Simulation summary

delafossite CuAlO2 [R-3m] was studied in DD-r²SCANH with spin-orbit coupling, where its calculated VBM–CBM gap equals 4.0 eV.

When CuInTe2 (I-42d) is measured, the band gap is 0.95 eV. chalcopyrite CuInTe2 was studied in HSE06, where its calculated VBM–CBM gap equals 1.0 eV.

Experimentally, CdO3Sn (Pnma) has a band gap of 3.0 eV (powder). perovskite CdO3Sn was studied in HSE06, where its calculated VBM–CBM gap equals 2.6 eV.

F6TiTl2 [P-3m1] was studied in PBE0, where its calculated VBM–CBM gap equals 6.4 eV.